DFT results

Q: What does DFT-r2SCAN give for Zn incorporated on the Al sublattice (Zn_Al) in AlCa₂O₄ (space group I4/mmm) (1 in 5)?
A: The lattice parameter a is 3.653 Å, the unit-cell parameter c is 12.18 Å, the mean dopant–neighbour distance over the 6 closest atoms is 2.017 Å and the atomic volume change ΔΩ/Ω0 is 1.563 %.

Q: What does DFT (LDA) give for Ge incorporated on the Sb sublattice (Ge_Sb) in ZnK₂Cs₂Sb₂ (space group R3̄m) (1 in 8)?
A: The net spin magnetic moment per cell is 1 μB and the maximum spin magnetic moment on a single atom is 0.604 μB.

Q: What does r²SCAN+SOC give for a neutral As antisite on the In site (As_In) (site 2 of 4) in In₈As₇Sb (space group R3) (32-atom cell, from the pure elements) (remark: doubtful: it includes the strain energy of another functional's geometry)?
A: The E_f is 1.03 eV.

Task: estimate the DFT-HSE06 result for the (100) surface of Ca3Pd2Au7 (space group C2/m) (9.0 Å film).
Answer: computed electronic band gap 0.00 eV

Q: What does DFT-PBEsol give for a (112̄0) slab of AgAu₂PdCa₄ (space group R3̄m) (12.6 Å film)?
A: The work function is 2.92 eV.

Q: What does r²SCAN+rVV10 give for a (100) slab of Al₄CuNiRu₂ (space group I4mm) (4.0 Å film)?
A: The work function is 4.86 eV.

Task: estimate the DFT-HSE06 result for Ga₅NiSc₆ (space group Cmmm).
Answer: DOS within ~0.4 eV of EF 0.445 states/eV per atom

Task: estimate the HISS result for SnZr₈ (space group I4/mmm).
Answer: DOS within ~0.2 eV of EF 0.817 states/eV per atom

Task: estimate the PET-OMAD-S (machine-learned potential) result for Au₃Ag₃CuPd (space group C2).
Answer: cell volume per atom 15.8 Å³/atom

Task: estimate the DFT-HSE06 result for a (100) slab of MoV₆ (space group C2/m) (4.4 Å film) (remark: doubtful: it includes the strain energy of another functional's geometry).
Answer: surface energy 2.84 J/m²

Task: estimate the HSE06+D3 result for an atomically thin sheet of ZnPbTe₂ (space group P3m1) (1 layer).
Answer: mean nearest-neighbour distance 2.777 Å, thickness between the outermost atoms 5.187 Å and lattice parameter a 4.339 Å

Task: estimate the DFT-PBEsol result for HfSc₃C₂S₂ (space group P3m1) (remark: without LO-TO splitting).
Answer: highest phonon wavenumber at q = 0 (without LO–TO splitting) 561 cm^-1

Task: estimate the DFT-r2SCAN result for a neutral missing In atom (v_In) (site 2 of 2) in In₃CuAu₁₂ (space group P4/mmm) (32-atom cell, from the pure elements).
Answer: E_f 0.73 eV

Q: What does PET-OMat-S (machine-learned potential) give for the (010) surface of AgZnInTe3 (space group Cm) (8.9 Å film)?
A: The surface energy is 0.20 J/m².

Task: estimate the r²SCAN+D4 result for K₂BF₆ (space group Cm).
Answer: DOS within ~0.4 eV of EF 0.289 states/eV per atom

Q: What does PET-OMat-S (machine-learned potential) give for MoPt8 (space group I4/mmm)?
A: The C44 is 104.9 GPa, the Voigt-Reuss-Hill Poisson ratio ν_VRH is 0.356, the longitudinal sound velocity vl (polycrystalline) is 4.229 km/s, the transverse acoustic velocity vT in polycrystalline form is 2.001 km/s and the Debye temperature from elastic constants is 268.7 K.

Q: What does DFT-PBEsol give for N substituting for O in IrO2 (space group Pa-3) (1 in 16)?
A: The DOS within ~0.4 eV of EF is 0.547 states/eV per atom.

Q: What does mBEEF give for MgRb₂Cl₂I₂ (space group I4/mmm)?
A: The electron band mass is 0.47 mₑ.

Q: What does DFT (LDA) give for a (112̄0) slab of Mg₂CaAsSb (space group P3m1) (13.5 Å film)?
A: The ionization energy is 4.51 eV.

Task: estimate the optB88-vdW result for In substituting for Al in V3Al (space group Pm-3n) (1 in 8).
Answer: DOS within ~0.4 eV of EF 1.464 states/eV per atom

Q: What does DFT-PBEsol give for In₂CoSc₃ (space group P4/mmm)?
A: The cell volume per atom is 19.3 Å³/atom.

Task: estimate the vdW-DF result for a (100) slab of Ge₄Si (space group C2/m) (5.7 Å film, hydrogen-capped).
Answer: computed direct gap Eg,dir 1.984 eV
When Si0.2Ge0.8 (hexagonal (lonsdaleite, 2H) random alloy, P63/mmc) is measured, the band gap is 0.57 eV (nanostructure, 4 K, photoluminescence).

Q: What does DFT-r2SCAN give for a (112̄0) slab of hcp Sn (6.7 Å film)?
A: The mean nearest-neighbour distance is 3.058 Å, the vertical distance between the film's topmost and bottommost nuclei is 4.331 Å and the shortest interatomic distance is 3.058 Å.

Q: What does N12-SX give for H₂ZnSO₅ (space group C2/c)?
A: The computed largest eigenvalue gap in the neighborhood of the Fermi level is 6.835 eV and the computed electronic gap between occupied and empty levels is 6.835 eV.

Q: What does DFT-PBEsol give for P incorporated on the O sublattice (P_O) (site 6 of 6) in ZrHf₃Sr₄O₁₂ (space group P1̄) (1 in 24)?
A: The net spin magnetic moment per cell is 1 μB and the maximum spin magnetic moment on a single atom is 0.437 μB.

Q: What does DFT-HSE06 give for a neutral missing Hf atom (v_Hf) (site 1 of 3) in Al₂TaHf₃C₂ (space group P3m1) (32-atom cell)?
A: The DOS within ~0.4 eV of EF is 0.264 states/eV per atom.

Task: estimate the DFT-PBEsol result for a (100) slab of Pd₆LaTe₂ (space group I4mm) (6.2 Å film).
Answer: DOS within ~0.2 eV of EF 0.576 states/eV per atom

Task: estimate the SevenNet-l3i5 (machine-learned potential) result for a neutral missing Zn atom (v_Zn) in Ga₂ZnIr₄Fe (space group P4/mmm) (32-atom cell, from the pure elements) (remark: doubtful: it relaxed to a cell whose proportions differ from the given one's by over 8%).
Answer: E_f 1.07 eV

Task: estimate the DFT-PBEsol result for Ge incorporated on the Nb sublattice (Ge_Nb) in scheelite NbLaO₄ (1 in 8).
Answer: substitutional energy 5.84 eV

Task: estimate the N12 result for a (100) slab of Mn₂LaSiN (space group Cmcm) (7.6 Å film) (remark: not the ground state).
Answer: computed electronic band gap 0.00 eV

Task: estimate the vdW-DF3-opt2 result for Y substituting for Ca in BaCaS2 (space group P63/mmc) (1 in 8).
Answer: substitutional energy 0.13 eV

Task: estimate the DFT-PBEsol result for a neutral missing Ge atom (v_Ge) (site 1 of 2) in SnGe₂Te₃ (space group P3m1) (24-atom cell, from the pure elements) (remark: doubtful: it includes the strain energy of another functional's geometry).
Answer: E_f 0.55 eV